{"compound": "TlIF6", "space_group": "#1", "method": "DFT (r2SCAN)", "mean atomic volume [Å^3/atom]": 18.1}
{"compound": "C3O3N3Cl3", "space_group": "#8", "method": "r²SCAN+D4", "mean atomic volume [Å^3/atom]": 16.1}
{"compound": "NaCa2TiO4", "space_group": "#65", "method": "DFT (r2SCAN)", "mean atomic volume [Å^3/atom]": 12.4}
{"compound": "La2EuO3I3", "space_group": "#59", "method": "DFT (r2SCAN)", "mean atomic volume [Å^3/atom]": 27.1}
{"compound": "Rb2TcI6", "space_group": "#87", "method": "r²SCAN+rVV10", "mean atomic volume [Å^3/atom]": 39.5}
{"compound": "CdHfO3", "space_group": "#155", "method": "DFT-PBE", "mean atomic volume [Å^3/atom]": 13.6}
{"compound": "Na2SnTeO6", "space_group": "P-31c", "method": "DFT (r2SCAN)", "mean atomic volume [Å^3/atom]": 13.2, "experimental value": "Na2SnTeO6 (P21/c): volume = 11.35 Å³/atom (diffraction)"}
{"compound": "SrCrO2", "space_group": "Cmcm", "method": "r²SCAN+U", "mean atomic volume [Å^3/atom]": 14.8}